Calculations on Zr2MoSi2 (space group P4/mbm) with TPSS yield a density of states within about 0.2 eV of the Fermi level of 0.363 states/eV per atom.

Calculations on C$_{12}$H$_{36}$Cl$_{12}$O$_{6}$S$_{6}$Tc$_{3}$ (space group P$\bar{1}$, #2) (at 3 GPa) with vdW-DF-cx (remark: doubtful) yield a hole mass (harmonic mean over directions) of 5.438 m_e.

With r2SCAN meta-GGA, we obtain for MgZnGa (space group I4mm) (remark: doubtful) a mean Fermi velocity of 11.84 10⁵ m/s.

With DFT (PBEsol), we obtain for RhNiPt$_{2}$Al$_{4}$ (space group Imm2, #44) (-0.8% uniaxial strain along [010]) a density of states within about 0.4 eV of the Fermi level of 0.423 states/eV per atom.

With MACE-MPA-0 (machine-learned potential), we obtain for Fe$_{5}$Pt$_{2}$PdNi$_{2}$ (space group P4/mmm, #123) a volume of 13 Å³/atom.

Calculations on VCrCo$_{6}$ (space group P$\bar{6}$m2, #187) with r2SCAN meta-GGA yield a lowest optical phonon at the zone centre (negative if imaginary) of 162.5 cm⁻¹.

With PET-OMAD-S (machine-learned potential), we obtain for Ta$_{3}$WS$_{6}$ (space group R3, #146) a volume of 17 Å³/atom.

With HSE06 hybrid DFT, we obtain for t-HfO$_{2}$ (remark: doubtful: the result may have an error that comes from the set-up or the analysis) a mean electron effective mass of 0.80 m_e.

Calculations on Ca2TaZrO6 (space group R3) with r2SCAN meta-GGA yield a density of states within about 0.2 eV of the Fermi level of 0.292 states/eV per atom.

Calculations on TiB (space group Pnma, #62) (+1.2% biaxial strain in the (010) plane) with r2SCAN meta-GGA yield a lattice constant a of 6.177 Å, a lattice constant b of 3.038 Å, a lattice constant c of 4.611 Å, a density of 4.504 g/cm³, a mean distance to the nearest neighbour of 2.084 Å and a shortest distance from Ti to its first shell of neighbours of 2.363 Å. As measured, TiB (Pnma) has a = 6.14, b = 3.06, c = 4.57 Å (polycrystal, Debye-Scherrer X-ray powder diffraction, on the paper's own axes). As measured, unstrained TiB (Pnma) has a density of 4.57 g/cm³.

With HSE06 hybrid DFT, we obtain for PtTi (space group P2$_{1}$3, #198) a volume of 16 Å³/atom. Experimentally, PtTi (Pm-3m) has a volume of 16.26 Å³/atom (diffraction).

With DFT (PBEsol), we obtain for Mg$_{5}$BeNiS$_{8}$ (space group Immm, #71) an elastic Debye temperature of 502.6 K.

Calculations on RbLiIrCl$_{6}$ (space group P312, #149) (on the lattice of CsLiIrCl6) with MVS yield a density of states within about 0.2 eV of the Fermi level of 0.667 states/eV per atom, a spin polarisation near the Fermi level of -98.36 % and a largest spin moment on one atom of 0.564 μB.

Calculations on CsBe4Sb3 (space group P4/mmm) (on the lattice of CsBe4As3) with DFT (PBEsol) yield a bulk modulus of 91 GPa.

With PET-OMat-S (machine-learned potential), we obtain for Al$_{2}$NAs (space group R$\bar{3}$m, #166) a volume of 16 Å³/atom.

With r2SCAN meta-GGA, we obtain for ordered Mg$_{0.25}$Cd$_{0.25}$Hg$_{0.5}$Se (space group P$\bar{1}$, #2) (-1.2% biaxial strain in the (010) plane) a volume of 26 Å³/atom.